DFT results

FeCo2Ga (Fm-3m), +0.75% uniaxial strain along [111] by r2SCAN -> volume 11 Å³/atom; vs experiment: unstrained FeCo2Ga (Fm-3m): volume 11.80 Å³/atom (diffraction)
TiZrSeTe3 (P3m1), constrained to the TiMoSeTe3 lattice by LDA -> density of states within about 0.2 eV of the Fermi level 0.868 states/eV per atom